Relaxed structures from a DFT study of P on Sb's site in Sb2S3 (Pnma)

They can include metastable forms and reference structures, such as a clean host or a free molecule. Learned potentials proposed many of the starting structures, and made any amorphous part.

A periodic cell (PS72Sb47, charge +2), relaxed in r2SCAN+rVV10:
120
Lattice="0 11.4668 -11.2231 0 -11.4668 -11.2231 -11.522 0 -11.2231" pbc="T T T"
Sb -9.61 -1.197 -28.079
S -7.716 1.451 -27.05
S -11.477 1.228 -26.774
S -7.675 -2.338 -26.317
Sb -9.638 2.448 -25.672
S -9.606 -5.237 -25.553
S -9.595 6.215 -25.561
S -5.789 0.527 -24.228
S -9.518 0.466 -24.131
Sb -5.764 -3.274 -24.033
Sb -9.602 -3.222 -24.029
S -11.506 -8.012 -23.436
S -7.65 3.436 -23.319
S -11.504 -4.288 -22.745
S -7.709 -4.349 -22.748
S -7.673 7.124 -22.742
Sb -7.705 1.098 -22.481
Sb -3.838 1.148 -22.443
Sb -9.614 -6.755 -21.566
Sb -9.682 4.537 -21.632
Sb -5.933 4.617 -21.613
S -5.756 -1.466 -21.404
S -9.572 -1.428 -21.381
S -1.913 -1.448 -21.413
S -9.608 9.995 -21.385
S -1.994 2.28 -20.798
S -9.654 2.252 -20.667
S -5.698 2.338 -20.553
Sb -11.512 -2.467 -20.086
Sb -7.673 -2.533 -20.101
Sb -3.835 -2.524 -20.132
Sb -7.689 8.899 -20.135
S -10.201 -8.789 -20.021
S -3.822 -6.287 -19.912
S -7.654 -6.228 -19.897
S -7.762 5.177 -19.862
S -3.798 5.224 -19.919
S -11.428 -5.808 -19.821
Sb -3.91 3.051 -18.771
P -11.105 -7.431 -18.634
S -7.661 -0.519 -18.579
S -3.831 -0.51 -18.601
S -0.001 -0.521 -18.589
S -7.681 10.914 -18.596
Sb -7.64 -8.322 -18.457
Sb -7.744 3.105 -18.325
S -9.598 -3.416 -17.841
S -5.742 -3.438 -17.833
S -1.928 -3.442 -17.826
S -9.611 7.998 -17.839
S -5.756 7.992 -17.837
S -1.232 3.601 -17.625
S -9.628 -7.163 -17.195
S -5.751 -7.224 -17.157
S -5.771 4.15 -17.185
S -1.942 -7.219 -17.086
S -9.645 4.269 -17.1
Sb -9.577 -1.179 -16.824
Sb -5.737 -1.177 -16.833
Sb -1.894 -1.178 -16.843
Sb -5.786 10.256 -16.84
Sb -11.503 -4.574 -16.064
Sb -3.828 -4.56 -16.067
Sb 0 -4.578 -16.076
Sb -7.651 -4.549 -16.078
Sb -7.695 6.874 -16.1
Sb -3.848 6.858 -16.104
S -7.698 1.445 -15.798
S -3.842 -10.064 -15.73
S -3.836 1.452 -15.738
S -11.514 -2.319 -15.072
S -7.669 -2.297 -15.076
S -3.832 -2.309 -15.06
S -0.003 -2.319 -15.084
S -3.846 9.1 -15.09
Sb -5.755 2.62 -14.671
Sb -5.807 -8.944 -14.559
Sb -1.94 -8.84 -14.602
Sb -9.623 2.566 -14.515
Sb -1.87 2.43 -14.39
S -5.75 6.191 -14.354
S -1.907 6.171 -14.353
S -5.769 -5.239 -14.328
S -1.919 -5.239 -14.311
S -9.604 0.48 -13.057
S -1.923 -10.937 -12.981
S -5.846 0.548 -12.993
S -1.984 0.463 -12.889
Sb -9.613 -3.256 -12.79
Sb -5.758 -3.236 -12.788
Sb -1.916 -3.221 -12.799
Sb -1.923 8.188 -12.818
S -3.903 -8.003 -12.208
S -3.873 3.403 -12.18
S -0.005 3.366 -12.199
S -7.823 3.428 -12.028
S -3.828 -4.324 -11.519
S -3.839 7.117 -11.53
S -0.003 7.118 -11.528
Sb -7.681 1.052 -11.377
Sb -0.102 -10.307 -11.346
Sb -3.865 1.143 -11.172
Sb -0.024 1.156 -11.083
Sb -2.123 -6.958 -10.661
Sb -5.778 4.529 -10.453
Sb -1.975 4.55 -10.459
S -5.776 -1.472 -10.173
S -1.935 -1.436 -10.16
S -1.939 2.25 -9.477
S -5.79 2.298 -9.382
Sb -3.841 -2.541 -8.886
Sb -0.004 8.928 -8.885
S -0.056 5.183 -8.668
S -3.855 -0.526 -7.366
S -0.001 -0.469 -7.342
Sb -3.856 3.141 -7.199
Sb -0.026 3.161 -7.147
S -1.915 -3.433 -6.641
Sb -1.936 -1.192 -5.627
S -0.019 1.443 -4.513

A periodic cell (PS36Sb23, charge +2), relaxed in r2SCAN+rVV10 with forces of up to 0.11 eV/Å left:
60
Lattice="0 0 -11.2231 0 -11.4668 0 -11.522 0 0" pbc="T T T"
Sb -0.055 -10.233 -11.187
S -0.003 -4.352 -11.092
Sb -9.539 -6.919 -10.71
Sb -2.038 -6.897 -10.71
Sb -5.79 -6.848 -10.33
S -5.796 -1.396 -10.228
S -9.573 -1.339 -10.121
S -1.977 -1.326 -10.107
S -9.679 -9.106 -9.589
S -1.926 -9.097 -9.592
S -5.78 -9.147 -9.443
S -0.06 -5.613 -9.423
Sb -7.697 -2.519 -8.975
Sb -3.866 -2.502 -8.975
Sb -0.016 -2.418 -8.859
S -7.755 -6.23 -8.75
S -3.819 -6.22 -8.75
S -7.628 -0.532 -7.351
S -3.927 -0.52 -7.353
Sb -7.753 -8.313 -7.298
Sb -3.774 -8.313 -7.32
S -0.008 -0.43 -7.281
S -9.57 -3.432 -6.595
S -1.958 -3.429 -6.602
P -11.5 -8.509 -6.483
S -5.765 -3.474 -6.393
S -1.603 -7.172 -6.185
S -9.871 -7.187 -6.097
S -5.77 -7.241 -6.057
Sb -5.77 -1.095 -5.714
Sb -9.646 -1.178 -5.586
Sb -1.886 -1.185 -5.575
Sb -11.521 -4.549 -4.936
Sb -7.655 -4.636 -4.79
Sb -3.855 -4.632 -4.787
S -0.056 -9.825 -4.657
S -7.759 -9.974 -4.648
S -3.874 -9.961 -4.637
S -0.011 -2.269 -3.896
S -7.851 -2.425 -3.635
S -3.687 -2.418 -3.649
Sb -5.815 -8.918 -3.418
Sb -9.535 -8.862 -3.215
Sb -2.093 -8.848 -3.194
S -9.678 -5.335 -3.081
S -1.838 -5.326 -3.077
S -5.753 -5.233 -3.069
S -5.812 -10.943 -1.856
S -9.652 -10.943 -1.836
S -1.952 -10.93 -1.842
Sb -9.49 -3.3 -1.711
Sb -2.017 -3.286 -1.702
Sb -5.748 -3.118 -1.594
S -3.935 -8.054 -1.14
S -7.689 -8.045 -1.123
S -0.037 -8.034 -1.127
S -7.63 -4.243 -0.324
S -3.868 -4.235 -0.312
Sb -7.756 -10.316 -0.109
Sb -3.89 -10.307 -0.109

A periodic cell (PS36Sb23, charge -2), relaxed in r2SCAN+rVV10:
60
Lattice="0 0 -11.2231 0 -11.4668 0 -11.522 0 0" pbc="T T T"
Sb -1.937 -6.958 -10.66
Sb -9.566 -7.044 -10.385
Sb -5.793 -7.001 -10.42
S -9.634 -1.455 -10.077
S -5.808 -1.439 -10.079
S -1.959 -1.423 -10.089
S -2.002 -9.286 -9.828
S -9.692 -9.306 -9.5
S -5.714 -9.269 -9.513
S -3.725 -6.304 -8.784
Sb -7.717 -2.577 -8.823
Sb -3.885 -2.534 -8.822
Sb -0.049 -2.53 -8.805
S -0.276 -6.4 -8.676
S -7.7 -6.283 -8.714
S -7.704 -0.583 -7.29
S -3.86 -0.526 -7.301
S -0.02 -0.522 -7.302
Sb -3.316 -8.241 -7.248
P -0.682 -7.936 -7.226
Sb -7.655 -8.227 -6.934
S -5.757 -3.461 -6.558
S -9.624 -3.483 -6.537
S -1.937 -3.428 -6.518
S -5.757 -7.118 -5.856
S -9.37 -7.032 -5.677
S -1.822 -6.915 -5.718
Sb -1.923 -1.139 -5.59
Sb -9.572 -1.227 -5.495
Sb -5.806 -1.223 -5.507
Sb -7.789 -4.764 -4.842
Sb -3.935 -4.558 -4.782
Sb -0.072 -4.555 -4.763
S -7.729 -10.062 -4.663
S -3.856 -10.005 -4.589
S -0.012 -9.978 -4.619
S -7.707 -2.329 -3.811
S -3.881 -2.293 -3.789
S -0.014 -2.28 -3.771
Sb -9.622 -8.875 -3.434
Sb -5.775 -8.911 -3.386
Sb -1.903 -8.969 -3.257
S -9.625 -5.214 -3.012
S -5.778 -5.236 -3.02
S -1.945 -5.165 -3.004
S -5.898 -10.957 -1.868
S -1.945 -11.034 -1.866
S -9.569 -10.964 -1.842
Sb -5.777 -3.194 -1.556
Sb -9.58 -3.167 -1.538
Sb -1.911 -3.153 -1.479
S -3.967 -8.09 -1.167
S -11.5 -8.098 -1.134
S -7.738 -7.995 -0.914
S -7.675 -4.286 -0.259
S -3.839 -4.259 -0.25
S -11.51 -4.271 -0.249
Sb -0.001 -10.358 -0.114
Sb -3.914 -10.345 -0.114
Sb -7.76 -10.333 -0.037

A periodic cell (PS36Sb23, charge +2), relaxed in HSE06:
60
Lattice="0 0 -11.2231 0 -11.4668 0 -11.522 0 0" pbc="T T T"
Sb -11.485 -10.307 -11.055
Sb -2.017 -7.043 -10.558
Sb -9.484 -7.044 -10.549
Sb -5.744 -6.827 -10.367
S -9.606 -1.486 -10.225
S -5.789 -1.52 -10.211
S -1.969 -1.481 -10.22
S -9.64 -9.213 -9.458
S -1.873 -9.218 -9.458
S -5.739 -9.07 -9.242
Sb -7.704 -2.552 -8.947
Sb -3.863 -2.55 -8.944
Sb -0.023 -2.504 -8.92
S -7.729 -6.277 -8.71
S -3.77 -6.275 -8.714
S -11.501 -5.902 -8.432
Sb -7.591 -8.38 -7.407
Sb -3.861 -8.384 -7.411
S -7.702 -0.586 -7.403
S -3.86 -0.582 -7.404
S -0.016 -0.515 -7.409
S -5.769 -3.458 -6.652
P -11.507 -6.643 -6.601
S -9.652 -3.433 -6.628
S -1.887 -3.44 -6.636
S -5.734 -7.367 -6.041
S -9.805 -7.4 -5.873
S -1.701 -7.363 -5.873
Sb -9.617 -1.159 -5.694
Sb -1.953 -1.166 -5.699
Sb -5.786 -1.241 -5.607
Sb -7.665 -4.575 -4.946
Sb -3.851 -4.574 -4.948
Sb -11.517 -4.421 -4.891
S -3.829 -10.055 -4.58
S -7.727 -10.028 -4.575
S -0.006 -10.23 -4.345
S -7.682 -2.35 -3.937
S -3.86 -2.349 -3.941
S -0.014 -2.24 -3.885
Sb -5.772 -8.953 -3.459
S -9.666 -5.218 -3.264
S -1.855 -5.222 -3.26
Sb -1.897 -9.072 -3.221
Sb -9.66 -9.048 -3.208
S -5.762 -5.265 -3.225
S -9.516 -11.014 -1.663
S -1.989 -11.014 -1.66
S -5.756 -10.827 -1.727
Sb -5.753 -3.324 -1.662
Sb -9.621 -3.277 -1.621
Sb -1.891 -3.28 -1.629
S -11.514 -8.152 -0.998
S -7.66 -8.018 -0.851
S -3.842 -8.014 -0.844
S -7.697 -4.399 -0.408
S -3.809 -4.405 -0.41
S -11.515 -4.342 -0.366
Sb -7.711 -10.381 -0.036
Sb -3.759 -10.377 -0.009

A periodic cell (PS36Sb23, charge +1, net moment 1 μB), relaxed in HSE06:
60
Lattice="0 0 -11.2231 0 -11.4668 0 -11.522 0 0" pbc="T T T"
Sb -0.005 -10.258 -11.071
Sb -9.534 -6.954 -10.565
Sb -1.991 -6.958 -10.574
Sb -5.761 -6.837 -10.408
S -5.786 -1.452 -10.181
S -9.617 -1.444 -10.159
S -1.953 -1.44 -10.158
S -9.635 -9.151 -9.49
S -1.899 -9.154 -9.486
S -5.746 -9.052 -9.281
Sb -7.701 -2.501 -8.902
Sb -3.865 -2.499 -8.902
Sb -0.023 -2.495 -8.866
S -7.734 -6.25 -8.733
S -3.786 -6.239 -8.733
S -11.509 -6.109 -8.712
Sb -7.649 -8.322 -7.371
Sb -3.862 -8.317 -7.389
S -7.68 -0.535 -7.358
S -3.871 -0.531 -7.361
S -0.013 -0.512 -7.364
P -11.499 -7.507 -7.202
S -9.608 -3.41 -6.623
S -5.765 -3.438 -6.595
S -1.925 -3.412 -6.627
S -5.756 -7.304 -6.034
S -9.837 -7.236 -6.024
S -1.633 -7.24 -6.03
Sb -9.623 -1.179 -5.638
Sb -5.779 -1.192 -5.617
Sb -1.935 -1.181 -5.645
Sb -7.68 -4.543 -4.885
Sb -3.849 -4.542 -4.881
Sb -0.001 -4.526 -4.835
S -7.726 -10.003 -4.568
S -3.84 -10.011 -4.571
S -0.011 -10.172 -4.402
S -7.696 -2.319 -3.891
S -3.841 -2.317 -3.891
S -0.009 -2.281 -3.874
Sb -5.782 -8.942 -3.385
Sb -1.907 -9.024 -3.258
Sb -9.653 -9.018 -3.246
S -5.761 -5.206 -3.167
S -9.604 -5.208 -3.136
S -1.914 -5.21 -3.136
S -9.552 -10.957 -1.674
S -1.978 -10.953 -1.677
S -5.768 -10.867 -1.748
Sb -9.598 -3.251 -1.589
Sb -1.903 -3.251 -1.59
Sb -5.749 -3.248 -1.602
S -0.005 -8.088 -0.99
S -7.648 -8.018 -0.905
S -3.87 -8.011 -0.91
S -11.509 -4.309 -0.323
S -7.661 -4.319 -0.336
S -3.832 -4.321 -0.335
Sb -7.721 -10.33 -0.033
Sb -3.806 -10.323 -0.031

A periodic cell (PS36Sb23), relaxed in HSE06:
60
Lattice="0 0 -11.2231 0 -11.4668 0 -11.522 0 0" pbc="T T T"
Sb -3.826 -10.268 -11.221
Sb -0.011 -10.274 -11.173
Sb -9.586 -6.945 -10.478
Sb -1.928 -6.943 -10.477
Sb -5.757 -6.912 -10.436
S -9.623 -1.458 -10.154
S -5.785 -1.456 -10.171
S -1.945 -1.453 -10.153
S -9.599 -9.18 -9.498
S -1.927 -9.182 -9.497
S -5.76 -9.114 -9.368
Sb -7.699 -2.518 -8.905
Sb -3.864 -2.516 -8.905
Sb -0.021 -2.52 -8.875
S -11.518 -6.274 -8.667
S -7.723 -6.248 -8.724
S -3.794 -6.248 -8.723
S -7.685 -0.552 -7.361
S -3.864 -0.55 -7.362
S -0.012 -0.541 -7.362
Sb -7.723 -8.261 -7.269
Sb -3.772 -8.259 -7.263
P -11.508 -7.87 -7.218
S -9.604 -3.428 -6.615
S -5.763 -3.442 -6.6
S -1.925 -3.428 -6.616
S -9.839 -7.177 -6.032
S -5.747 -7.247 -5.997
S -1.656 -7.184 -6.028
Sb -9.627 -1.191 -5.631
Sb -5.776 -1.197 -5.629
Sb -1.923 -1.191 -5.633
Sb -7.674 -4.557 -4.878
Sb -3.838 -4.555 -4.875
Sb -11.517 -4.547 -4.872
S -7.727 -9.995 -4.569
S -3.84 -9.998 -4.573
S -0.017 -10.12 -4.482
S -7.691 -2.325 -3.894
S -3.84 -2.322 -3.892
S -0.006 -2.292 -3.89
Sb -9.657 -8.991 -3.284
Sb -5.784 -8.953 -3.32
Sb -1.906 -8.992 -3.293
S -5.757 -5.198 -3.152
S -9.599 -5.204 -3.144
S -1.913 -5.204 -3.142
S -5.769 -10.897 -1.755
S -9.577 -10.931 -1.708
S -1.959 -10.925 -1.706
Sb -9.593 -3.243 -1.597
Sb -5.748 -3.227 -1.602
Sb -1.903 -3.242 -1.597
S -0.004 -8.062 -0.985
S -7.662 -8.012 -0.948
S -3.863 -8.008 -0.948
S -11.507 -4.311 -0.333
S -7.663 -4.303 -0.344
S -3.829 -4.303 -0.344
Sb -7.713 -10.273 -0.002

A periodic cell (PS36Sb23, charge -1, net moment 1 μB), relaxed in HSE06 with forces of up to 0.13 eV/Å left:
60
Lattice="0 0 -11.2231 0 -11.4668 0 -11.522 0 0" pbc="T T T"
Sb -11.511 -10.257 -11.192
Sb -7.699 -10.253 -11.213
Sb -3.845 -10.257 -11.212
Sb -1.921 -6.95 -10.497
Sb -9.536 -6.958 -10.437
Sb -5.747 -6.938 -10.434
S -9.626 -1.456 -10.167
S -5.794 -1.467 -10.184
S -1.95 -1.454 -10.157
S -9.621 -9.211 -9.523
S -5.754 -9.161 -9.456
S -1.883 -9.197 -9.55
Sb -7.705 -2.533 -8.924
Sb -3.867 -2.527 -8.914
Sb -0.027 -2.522 -8.894
S -3.768 -6.289 -8.752
S -7.687 -6.255 -8.723
S -0.018 -6.265 -8.672
S -7.697 -0.556 -7.392
S -3.88 -0.55 -7.39
S -0.013 -0.54 -7.379
Sb -3.696 -8.247 -7.162
P -0.043 -7.823 -7.169
Sb -7.675 -8.137 -7.009
S -9.612 -3.421 -6.618
S -5.774 -3.435 -6.618
S -1.941 -3.409 -6.642
S -5.621 -7.181 -5.964
S -9.994 -7.099 -5.969
S -1.734 -7.128 -6.006
Sb -5.799 -1.175 -5.669
Sb -9.646 -1.173 -5.644
Sb -1.942 -1.181 -5.641
Sb -7.681 -4.556 -4.9
Sb -11.511 -4.537 -4.887
Sb -3.84 -4.543 -4.882
S -7.679 -9.989 -4.595
S -3.833 -10.014 -4.598
S -0.012 -10.097 -4.508
S -7.696 -2.318 -3.91
S -3.841 -2.301 -3.907
S -0.016 -2.263 -3.908
Sb -9.67 -8.987 -3.281
Sb -5.762 -8.963 -3.338
Sb -1.91 -9.01 -3.266
S -9.614 -5.177 -3.16
S -5.761 -5.18 -3.163
S -1.919 -5.186 -3.145
S -5.765 -10.892 -1.762
S -9.55 -10.931 -1.745
S -1.972 -10.944 -1.735
Sb -9.599 -3.204 -1.619
Sb -5.753 -3.204 -1.625
Sb -1.909 -3.217 -1.616
S -11.501 -8.074 -1.063
S -7.676 -8.002 -0.964
S -3.835 -8.014 -0.982
S -11.508 -4.284 -0.357
S -7.675 -4.283 -0.38
S -3.833 -4.283 -0.368

A periodic cell (PS36Sb23, charge -2), relaxed in HSE06 with forces of up to 0.11 eV/Å left:
60
Lattice="0 0 -11.2231 0 -11.4668 0 -11.522 0 0" pbc="T T T"
Sb -9.654 -6.795 -10.336
Sb -5.657 -6.804 -10.307
Sb -1.873 -6.772 -10.339
S -9.575 -1.403 -10.206
S -5.758 -1.401 -10.207
S -1.904 -1.434 -10.222
S -9.553 -9.144 -9.677
S -1.915 -9.127 -9.667
S -5.815 -9.146 -9.643
Sb -11.515 -2.529 -8.971
Sb -7.669 -2.504 -8.994
Sb -3.831 -2.537 -9.011
S -11.495 -6.261 -8.763
S -3.803 -6.243 -8.751
S -7.676 -6.221 -8.726
S -11.476 -0.56 -7.436
S -7.644 -0.576 -7.388
S -3.813 -0.574 -7.431
Sb -7.654 -8.15 -6.904
Sb -3.272 -8.887 -6.754
S -5.699 -3.458 -6.678
S -1.875 -3.448 -6.717
S -9.577 -3.459 -6.646
P -0.649 -8.926 -6.451
S -1.739 -7.184 -5.873
S -5.745 -7.113 -5.87
Sb -1.86 -1.186 -5.789
S -9.4 -6.983 -5.737
Sb -5.761 -1.254 -5.623
Sb -9.492 -1.232 -5.623
Sb -7.766 -4.769 -4.997
Sb -3.939 -4.576 -4.941
Sb -0.01 -4.536 -4.92
S -7.694 -9.977 -4.597
S -3.773 -10.043 -4.552
S -0.186 -9.949 -4.619
S -7.652 -2.323 -3.997
S -3.825 -2.336 -3.966
S -11.483 -2.295 -3.94
Sb -5.809 -8.868 -3.3
Sb -9.515 -8.805 -3.255
S -5.731 -5.171 -3.169
S -9.573 -5.132 -3.164
S -1.889 -5.15 -3.166
Sb -1.96 -8.802 -2.991
S -9.667 -10.912 -1.91
S -5.716 -10.928 -1.89
S -1.924 -10.905 -1.787
Sb -9.521 -3.107 -1.685
Sb -5.713 -3.146 -1.706
Sb -1.857 -3.147 -1.702
S -7.701 -8.062 -1.326
S -0.008 -8.029 -1.166
S -3.868 -8.03 -1.143
S -11.439 -4.177 -0.441
S -7.621 -4.208 -0.417
S -3.792 -4.186 -0.426
Sb -7.71 -10.212 -0.157
Sb -11.488 -10.196 -0.027
Sb -3.887 -10.205 -0.026

A periodic cell (PS36Sb23, charge +2), relaxed in DD-RSH-CAM:
60
Lattice="0 0 -11.2231 0 -11.4668 0 -11.522 0 0" pbc="T T T"
Sb -11.486 -10.311 -11.057
Sb -2.013 -7.041 -10.554
Sb -9.487 -7.041 -10.545
Sb -5.744 -6.829 -10.369
S -9.607 -1.486 -10.229
S -5.79 -1.52 -10.215
S -1.97 -1.48 -10.223
S -9.638 -9.217 -9.458
S -1.874 -9.222 -9.457
S -5.737 -9.074 -9.242
Sb -7.704 -2.555 -8.949
Sb -3.864 -2.553 -8.945
Sb -0.024 -2.507 -8.921
S -7.728 -6.273 -8.709
S -3.77 -6.272 -8.713
S -11.499 -5.904 -8.431
Sb -7.596 -8.381 -7.407
Sb -3.855 -8.386 -7.41
S -7.702 -0.584 -7.405
S -3.861 -0.58 -7.407
S -0.016 -0.513 -7.41
S -5.769 -3.459 -6.653
P -11.507 -6.639 -6.597
S -9.653 -3.433 -6.627
S -1.885 -3.441 -6.635
S -5.733 -7.367 -6.038
S -9.808 -7.409 -5.873
S -1.7 -7.364 -5.872
Sb -9.617 -1.155 -5.691
Sb -1.955 -1.162 -5.697
Sb -5.786 -1.238 -5.607
Sb -7.666 -4.578 -4.948
Sb -3.851 -4.577 -4.949
Sb -11.517 -4.417 -4.891
S -3.827 -10.057 -4.585
S -7.731 -10.028 -4.58
S -0.005 -10.232 -4.349
S -7.682 -2.349 -3.936
S -3.86 -2.347 -3.941
S -0.015 -2.232 -3.882
Sb -5.772 -8.95 -3.463
S -9.667 -5.218 -3.263
S -1.853 -5.222 -3.259
Sb -1.896 -9.072 -3.22
Sb -9.661 -9.048 -3.205
S -5.762 -5.268 -3.224
S -9.516 -11.018 -1.663
S -1.987 -11.018 -1.66
S -5.757 -10.829 -1.73
Sb -5.752 -3.322 -1.662
Sb -9.62 -3.273 -1.619
Sb -1.891 -3.276 -1.627
S -11.514 -8.151 -1
S -7.66 -8.016 -0.853
S -3.841 -8.011 -0.847
S -7.697 -4.4 -0.404
S -3.808 -4.407 -0.406
S -11.514 -4.343 -0.362
Sb -7.71 -10.38 -0.032
Sb -3.761 -10.375 -0.007

A periodic cell (PS36Sb23, charge +1, net moment 1 μB), relaxed in DD-RSH-CAM with forces of up to 0.11 eV/Å left:
60
Lattice="0 0 -11.2231 0 -11.4668 0 -11.522 0 0" pbc="T T T"
Sb -0.004 -10.269 -11.081
Sb -9.538 -6.949 -10.56
Sb -1.984 -6.948 -10.57
Sb -5.761 -6.84 -10.412
S -5.789 -1.454 -10.185
S -9.618 -1.447 -10.166
S -1.951 -1.442 -10.163
S -9.627 -9.148 -9.482
S -1.904 -9.149 -9.481
S -5.747 -9.062 -9.295
Sb -7.704 -2.504 -8.907
Sb -3.865 -2.499 -8.907
Sb -0.022 -2.496 -8.87
S -7.73 -6.24 -8.732
S -3.786 -6.23 -8.732
S -11.508 -6.107 -8.717
Sb -7.657 -8.31 -7.362
Sb -3.85 -8.304 -7.376
S -7.68 -0.536 -7.359
S -3.873 -0.533 -7.362
S -0.011 -0.514 -7.363
P -11.498 -7.523 -7.222
S -9.609 -3.409 -6.621
S -5.765 -3.434 -6.6
S -1.923 -3.409 -6.627
S -5.756 -7.293 -6.022
S -9.843 -7.233 -6.033
S -1.627 -7.236 -6.039
Sb -9.618 -1.173 -5.632
Sb -5.782 -1.187 -5.611
Sb -1.938 -1.172 -5.638
Sb -7.675 -4.546 -4.885
Sb -3.855 -4.547 -4.881
Sb 0 -4.532 -4.839
S -7.727 -10.003 -4.573
S -3.84 -10.009 -4.576
S -0.011 -10.164 -4.413
S -7.699 -2.32 -3.887
S -3.84 -2.319 -3.889
S -0.009 -2.284 -3.874
Sb -5.784 -8.949 -3.38
Sb -1.91 -9.029 -3.256
Sb -9.651 -9.025 -3.241
S -5.761 -5.207 -3.164
S -9.601 -5.211 -3.138
S -1.916 -5.213 -3.138
S -9.559 -10.966 -1.674
S -1.968 -10.957 -1.673
S -5.769 -10.876 -1.744
Sb -9.596 -3.253 -1.587
Sb -1.903 -3.255 -1.587
Sb -5.751 -3.241 -1.602
S -0.004 -8.089 -0.991
S -7.648 -8.021 -0.912
S -3.87 -8.015 -0.915
S -11.507 -4.314 -0.318
S -7.658 -4.315 -0.332
S -3.835 -4.317 -0.332
Sb -7.719 -10.327 -0.021
Sb -3.813 -10.321 -0.017

A periodic cell (PS36Sb23), relaxed in DD-RSH-CAM with forces of up to 0.11 eV/Å left:
60
Lattice="0 0 -11.2231 0 -11.4668 0 -11.522 0 0" pbc="T T T"
Sb -3.826 -10.275 -11.217
Sb -0.011 -10.286 -11.175
Sb -9.588 -6.938 -10.481
Sb -1.927 -6.937 -10.479
Sb -5.756 -6.899 -10.437
S -9.625 -1.46 -10.162
S -5.787 -1.457 -10.177
S -1.944 -1.456 -10.16
S -9.595 -9.177 -9.498
S -1.929 -9.18 -9.496
S -5.761 -9.113 -9.372
Sb -7.703 -2.518 -8.911
Sb -3.864 -2.515 -8.911
Sb -0.021 -2.521 -8.88
S -11.518 -6.264 -8.661
S -7.721 -6.245 -8.722
S -3.795 -6.244 -8.72
S -7.683 -0.552 -7.364
S -3.865 -0.549 -7.367
S -0.013 -0.542 -7.363
Sb -7.728 -8.257 -7.265
Sb -3.765 -8.255 -7.258
P -11.507 -7.865 -7.219
S -9.605 -3.426 -6.615
S -5.763 -3.437 -6.601
S -1.924 -3.426 -6.616
S -5.746 -7.25 -5.991
S -9.845 -7.17 -6.031
S -1.649 -7.176 -6.025
Sb -9.625 -1.183 -5.629
Sb -5.774 -1.187 -5.623
Sb -1.926 -1.182 -5.629
Sb -11.517 -4.551 -4.869
Sb -7.673 -4.567 -4.88
Sb -3.839 -4.566 -4.876
S -7.728 -9.995 -4.576
S -3.841 -9.995 -4.58
S -0.017 -10.12 -4.492
S -7.691 -2.329 -3.892
S -3.84 -2.327 -3.889
S -0.006 -2.292 -3.886
Sb -9.658 -8.995 -3.288
Sb -5.786 -8.957 -3.324
Sb -1.906 -8.996 -3.298
S -9.598 -5.205 -3.14
S -5.757 -5.198 -3.148
S -1.913 -5.205 -3.138
S -5.769 -10.901 -1.755
S -9.581 -10.939 -1.713
S -1.954 -10.933 -1.71
Sb -9.592 -3.246 -1.59
Sb -5.746 -3.227 -1.597
Sb -1.902 -3.244 -1.59
S -0.004 -8.066 -0.986
S -7.664 -8.016 -0.949
S -3.861 -8.011 -0.949
S -11.507 -4.311 -0.325
S -7.66 -4.3 -0.336
S -3.829 -4.3 -0.337
Sb -7.712 -10.282 0

A periodic cell (PS36Sb23, charge -1, net moment 1 μB), relaxed in DD-RSH-CAM:
60
Lattice="0 0 -11.2231 0 -11.4668 0 -11.522 0 0" pbc="T T T"
Sb -11.514 -10.261 -11.19
Sb -7.699 -10.256 -11.211
Sb -3.845 -10.258 -11.207
Sb -1.921 -6.95 -10.496
Sb -9.539 -6.955 -10.445
Sb -5.746 -6.935 -10.434
S -9.628 -1.454 -10.17
S -5.795 -1.465 -10.188
S -1.951 -1.452 -10.161
S -9.621 -9.209 -9.523
S -1.885 -9.197 -9.541
S -5.758 -9.16 -9.447
Sb -7.706 -2.535 -8.926
Sb -3.868 -2.53 -8.915
Sb -0.027 -2.524 -8.895
S -7.692 -6.253 -8.724
S -3.769 -6.284 -8.748
S -0.011 -6.263 -8.67
S -7.697 -0.553 -7.393
S -3.88 -0.547 -7.393
S -0.014 -0.537 -7.381
Sb -3.697 -8.246 -7.157
P -0.028 -7.819 -7.168
Sb -7.682 -8.154 -7.028
S -9.612 -3.423 -6.619
S -5.774 -3.437 -6.619
S -1.941 -3.412 -6.644
S -5.645 -7.181 -5.965
S -9.973 -7.098 -5.97
S -1.718 -7.134 -6.004
Sb -5.798 -1.173 -5.668
Sb -9.645 -1.171 -5.644
Sb -1.942 -1.18 -5.642
Sb -7.681 -4.555 -4.899
Sb -11.511 -4.537 -4.887
Sb -3.841 -4.546 -4.884
S -7.679 -9.988 -4.603
S -3.832 -10.016 -4.602
S -0.011 -10.097 -4.513
S -7.696 -2.313 -3.907
S -3.841 -2.3 -3.906
S -0.016 -2.261 -3.906
Sb -9.672 -8.987 -3.281
Sb -5.763 -8.96 -3.341
Sb -1.91 -9.008 -3.268
S -9.614 -5.18 -3.158
S -5.761 -5.183 -3.162
S -1.919 -5.189 -3.144
S -5.765 -10.894 -1.762
S -9.553 -10.934 -1.744
S -1.973 -10.945 -1.732
Sb -9.598 -3.202 -1.617
Sb -5.752 -3.201 -1.624
Sb -1.908 -3.215 -1.615
S -11.503 -8.074 -1.063
S -7.675 -8.002 -0.964
S -3.836 -8.012 -0.979
S -11.507 -4.287 -0.353
S -7.674 -4.285 -0.377
S -3.833 -4.286 -0.364
